Simulation summary

With r2SCAN+U ΔSCF, scaled to measurement, we obtain for Cs3Sr2F7 [I4/mmm] an estimated position of the lowest-energy 4f–5d absorption of trivalent cerium of 4.07 eV.
Calculations on BiInTeO₆ [#150] with r2SCAN yield a volumetric mass density of 7.40 g/cm3, a decomposition energy (negative if stable) of -12 meV atom⁻¹ and an E_coh of 4.10 eV atom⁻¹.
With r2SCAN, we obtain for Pt₂CuZn [#123] a net magnetic moment μ of 0.0 μB/atom.
Calculations on YGe₃ [#63] with r2SCAN yield a K0 of 81 GPa.
Calculations on SnS [#62] with HSE06+D3 yield a volume of 23 Å³ per atom. Experimentally, it has a volume of 24.19 Å³/atom (diffraction).
Calculations on LaIn₄ [#74] with r2SCAN+rVV10 yield an equilibrium crystal shape (ECS) elongation of 1.02, an ECS flatness of 1.017, a Wulff area ratio A_{hkl}/A_total for the dominant form of 22 %, an average surface energy of the equilibrium crystal shape of 0.86 J m⁻², a formation energy of a 5-nanometer particle of -0.312 eV atom⁻¹ and an equilibrium morphology sphericity of 0.97.
With r2SCAN, we obtain for Ba3Pb2MgO8 [Pm] an electronic contribution to the dielectric constant from r2SCAN of 4.32.
With r2SCAN, we obtain for dilute-limit Br incorporation in Ta₃C [#166] a C-site substitutional solution enthalpy of Br of 4.55 eV, a heat of solution of bromine on the carbon sublattice at the solubility limit of 6.04 eV and a relaxation volume of Br on the C site of 14.3 Å3.
With r2SCAN, we obtain for Hf3ZrC2 [R-3m] a formation enthalpy of -0.8 eV atom⁻¹.
With derived from HSE06, and from the study of doping limits (r2SCAN, against HSE06's band edges), we obtain for Be₂GeSiP₄ [#82] a Fermi energy range ΔEF between the two doping limits of 2.01 eV.
Calculations on KSrBi₂ [#123] with r2SCAN+rVV10 yield a formation enthalpy of -0.7 eV atom⁻¹.
Calculations on the (1 1 0) face of Bi₃SnS₆ [#36] with r2SCAN+rVV10 yield a surface formation energy of 0.4 J m⁻².
With TASK, we obtain for chalcopyrite ZnSiP2 [I-42d] a calculated TASK lowest direct band gap minus fundamental band gap of 0.00 eV.
Calculations on Fe₃Ga₄ [#12] with r2SCAN yield a K0 of 125 GPa.
With r2SCAN, we obtain for MoCrC [#14] an equilibrium crystal shape (ECS) elongation of 1.13, an ECS flatness of 1.005, a Wulff area ratio A_{hkl}/A_total for the dominant form of 25 %, an average surface energy of the equilibrium crystal shape of 2.57 J m⁻², a formation energy of a 5-nanometer particle of 0.199 eV atom⁻¹ and an equilibrium morphology sphericity of 0.93.
With r2SCAN, we obtain for ScCu₃ [#139] a formation enthalpy of -0.2 eV atom⁻¹.
Calculations on an iron interstitial defect (Feᵢ) in InAsSe₃ [#36] with the study of a defect (r2SCAN+rVV10, against HSE06's band edges) yield a defect formation energy at mid-gap under the most favorable growth conditions of 1.38 eV and an interstitial formation energy at mid-gap (elemental reference) of 0.77 eV.
With r2SCAN, we obtain for the (011̄8) face of Sc₄N₃ [#166] a WF of 2.5 eV.
With the study of a defect (r2SCAN+rVV10, along one configuration coordinate), we obtain for Si on P's site in PNF2 [Cmc21] a defect Huang-Rhys factor S of 10.9 and an acceptor-related photoluminescence bandwidth (room temperature) of 0.824 eV.
With r2SCAN+rVV10, we obtain for CaHf4Se8 [R-3m] a shear modulus μ of 32 GPa and an E-modulus of 77 GPa.
With r2SCAN, we obtain for CaY₂Se₄ [#10] a formation enthalpy of -2.2 eV atom⁻¹.
Calculations on the (2 1 1) face of Ga₂SiS [#122] with r2SCAN+rVV10 yield a surface formation energy of 0.9 J m⁻².
Calculations on chalcopyrite ZnSiAs₂ with HSE06 yield a calculated smallest direct gap of 1.79 eV, a bandgap calculated with spin–orbit coupling (SOC) of 1.72 eV, a volumetric mass density of 4.66 g/cm3 and a decomposition energy (negative if stable) of -92 meV atom⁻¹. In experiments on it, the smallest direct gap is 2.13 eV (300 K, A transition, electroreflectance), the band gap is 1.7 eV (chalcopyrite, 298 K) and the density is 4.7 g/cm³ (chalcopyrite).
Calculations on ZrNb₇ [#166] with r2SCAN yield a formation enthalpy of 0.0 eV atom⁻¹.
With r2SCAN, we obtain for Mn5Ni8Ge3 [Pm-3m] (remark: the magnetic order is undecided) a net magnetic moment μ of 1.4 μB/atom.
With r2SCAN, we obtain for NiPd₂F₉ [#150] a formation enthalpy of -1.6 eV atom⁻¹.
Calculations on NaTmTe₂ [#166] with HSE06 (remark: 4f levels left out) yield a calculated smallest direct gap of 3.12 eV and a bandgap calculated with spin–orbit coupling (SOC) of 1.54 eV.
With r2SCAN, we obtain for the (101̄4) face of Ni₂PdSi₄ [#166] (spin-unpolarized) a WF of 4.8 eV.
Calculations on the (311) surface of CaAg2In [Fm-3m] with r2SCAN (remark: perhaps lowered by a distortion) yield a surface formation energy of 0.8 J m⁻².
With r2SCAN, we obtain for the (101̄1) face of Sc₄P₃Te [#194] a surface formation energy of 1.2 J m⁻².
With r2SCAN+rVV10, we obtain for Zr8In [Cmcm] a shear modulus μ of 39 GPa and an E-modulus of 102 GPa.
With HSE06, we obtain for In₈BiAs₇ [#216] a calculated E_gap of 0.0 eV.